First-principles data

## cubic IrRbCs2H6 (Fm-3m)
r2SCAN+D3(BJ)-ATM results
V/N: 17.5 Å³ per atom

## trigonal ordered Ti0.25Zr0.75S0.25Se1.75 (P3m1)
r2SCAN+D3(BJ) results
calculated bandgap energy: 0.29 eV

## trigonal BaSi2, +0.75% biaxial strain in the (10-10) plane
r2SCAN+rVV10+SOC results
V/N: 25.5 Å³ per atom
measured: unstrained BaSi2 (P-3m1): volume 25.20 Å³/atom (diffraction)

## tetragonal Na2BF5 (I41/amd)
GGA-PBEsol results
C44: 20.39 GPa
max. Γ phonon freq. (computed cell): 1061 1/cm
νH: 0.274
polycrystalline longitudinal sound velocity: 4.693 km s⁻¹
transverse wave speed cT in a polycrystalline solid: 2.618 km s⁻¹
Debye temperature from elastic constants: 363.0 K

## Cu2Ti4SbP5 (Fmm2)
r²SCAN results
V/N: 15.3 Å³ per atom

## Ti2MoPd (Fm-3m)
r²SCAN results
bulk resistivity at room temperature: 11.7 micro-ohm cm

## Ba2BN2I (R-3m)
PET-OMAD-S (machine-learned potential) results
remark: without LO-TO splitting
highest optical phonon frequency at Γ: 1692 1/cm

## monoclinic Sc5Y3O4 (C2)
r2SCAN+D3(BJ)-ATM results
DOS within ~0.4 eV of EF: 0.619 states/eV per atom

## orthorhombic Ti3WC4 (Amm2)
r²SCAN results
E_form: -0.24 eV atom⁻¹

## hexagonal TiAs (P63/mmc), +4.5% uniaxial strain along [11-20]
r²SCAN results
unit-cell edge length a: 3.657 angstrom
length of lattice vector c: 11.86 angstrom
theoretical density: 5.785 g/cm³
average nearest-neighbor distance: 2.555 angstrom
minimum first-shell coordination distance d_min of Ti: 2.530 angstrom
largest Ti–ligand distance in the first coordination shell: 2.669 angstrom
measured: unstrained TiAs (α, TiAs type, P63/mmc): a = 3.642, c = 12.064 Å (298 K)

## Ca2O2Br2Cl (Cm)
GGA-PBEsol results
E_form: -1.83 eV atom⁻¹

## Na2AgScCl6 (R-3)
BEEF-vdW results
C33: 47.98 GPa
C44: 8.81 GPa
max. Γ phonon freq. (computed cell): 269.2 1/cm
νH: 0.356
polycrystalline longitudinal sound velocity: 3.751 km s⁻¹
transverse wave speed cT in a polycrystalline solid: 1.775 km s⁻¹

## ε-FeSi-type NiSi
revTPSS results
DOS within ~0.2 eV of EF: 0.330 states/eV per atom

## tetragonal InLaLi2O4 (I-42m)
r2SCAN+D3(BJ)-ATM results
minimum optical phonon frequency ω_min at the Γ point (imaginary modes negative): 158.0 1/cm
orientationally averaged electronic relative permittivity εr,∞: 4.017
mean long-wavelength refractive index: 2.004
Δn (ne − no): 0.014

## monoclinic TiSiN2O (Cc)
r²SCAN results
Debye temperature from elastic constants: 572.2 K

## IrRh3 (Pm-3m)
r²SCAN results
unit-cell edge length a: 3.810 angstrom
theoretical density: 15.04 g/cm³
average nearest-neighbor distance: 2.694 angstrom

## rhombohedral Mo3NiSe8 (R-3)
GGA-PBEsol results
E_form: -0.22 eV atom⁻¹

## tetragonal Sr4AsBiO (I4mm)
GGA-PBEsol results
K0: 43 GPa

## PdCu4As (F-43m)
PET-OMAD-S (machine-learned potential) results
E_form: 0.04 eV atom⁻¹

## tetragonal Fe2SrC2 (I4/mmm)
GGA-PBEsol results
C33: 184.5 GPa
C44: 43.45 GPa
νH: 0.251
polycrystalline longitudinal sound velocity: 6.368 km s⁻¹
transverse wave speed cT in a polycrystalline solid: 3.672 km s⁻¹
Debye temperature from elastic constants: 524.4 K

## monoclinic Lu2Se3 (C2/m)
GGA-PBEsol results
Voigt–Reuss–Hill shear modulus: 32.88 GPa
VRH Young's modulus: 79.99 GPa
νH: 0.216
polycrystalline longitudinal sound velocity: 3.483 km s⁻¹
transverse wave speed cT in a polycrystalline solid: 2.095 km s⁻¹

## trigonal TlNaS (P3m1)
r²SCAN results
direction-averaged hole mass mh (harmonic mean): 0.814 m_0

## Ba3SrZn4O8 (Pm)
GGA-PBEsol results
transverse wave speed cT in a polycrystalline solid: 2.755 km s⁻¹
Debye temperature from elastic constants: 373.4 K

## rhombohedral Mo2W3Ta2 (R-3m)
r2SCAN+SOC results
DOS within ~0.2 eV of EF: 0.373 states/eV per atom